Calculated properties

Task: estimate the hybrid DFT (HSE06) result for IrNb3S6 (P6322, hexagonal).
Answer: calculated fundamental gap including spin–orbit effects 0.00 eV

Q: What does DFT (r2SCAN) give for Na3Rh2S6V (C2/m, monoclinic)?
A: The conduction-band density-of-states effective mass is 1.9 m0, the conduction band effective density of states N_c at 300 K is 6.6e+19 cm⁻³, the splitting between the lowest CB and the next like-spin CB is 0.82 eV, the energy separation to the opposite-spin conduction band minimum is 0.75 eV, the m_h* is 2.6 m0 and the hole density-of-states effective mass is 3.0 m0.

Q: What does DFT (r2SCAN) give for CuGaHf (P-6m2, hexagonal)?
A: The width of the photon-energy range with hyperbolic dispersion is 0.01 eV and the mean ε2 over 800–2500 nm (interband only, no Drude term) is 30.

Q: What does DFT (r2SCAN) give for AlCoCuV (F-43m, cubic)?
A: The imaginary part of the interband dielectric function at 3 eV is 21 and the imaginary part of the interband dielectric function at 5 eV is 7.4.

Q: What does DFT (r2SCAN) give for YbIr (Pm-3m)?
A: The volume per atom is 18.9 Å3/atom.
As measured, YbIr (Pm-3m) has a volume of 18.73 Å³/atom (diffraction).

Task: estimate the r2SCAN shifted to the HSE06 gap result for C4HgMnN4Se4 (I-4, tetragonal).
Answer: threshold energy for direct absorption of 1 per micrometer 3.50 eV, calculated absorption onset relative to the band gap 0.29 eV, threshold energy for direct absorption of 10 per micrometer 3.66 eV, direct absorption coefficient at 589 nm 0.00 per μm and ideal solar conversion efficiency of a 0.5 micron thick PV cell without phonon-assisted absorption 1.2 %

Task: estimate the hybrid DFT (HSE06) result for Au2Br8Sr (I422, tetragonal).
Answer: calculated minimum direct band gap 1.67 eV, calculated fundamental gap including spin–orbit effects 1.48 eV and calculated E_g^dir (with SOC) 1.66 eV

Task: estimate the r2SCAN shifted to the HSE06 gap+SOC result for Ba2PoO (P4/nmm).
Answer: real part of the refractive index at 589 nm with the electric field perpendicular to c 2.68 and real part of the refractive index for E ∥ c at 589 nm 2.45

Q: What does r2SCAN+SOC give for C2H2AgN7O4 (P212121)?
A: The r²SCAN energy gap with spin-orbit interaction is 2.86 eV.

Q: What does DFT (r2SCAN) give for CuTi4S8 (R-3m)?
A: The colour parameter L* is 67, the CIELAB red-green coordinate a* is -2, the CIELAB yellow-blue coordinate b* is 8 and the chroma C* is 8.

Q: What does r2SCAN+U give for AcCuO3Rb (C2/m, monoclinic)?
A: The largest magnetic moment from the spin density integrated over an atomic sphere is 0.53 μB.

Q: What does r2SCAN+rVV10 give for Br6Cs4Tl (R-3, rhombohedral)?
A: The energy above the ground-state hull is 22 meV atom⁻¹, the cohesive energy is 3.00 eV atom⁻¹, the crystal density is 4.38 g/cm^3 and the ΔH_f (incl. SOC) is -1.681 eV atom⁻¹.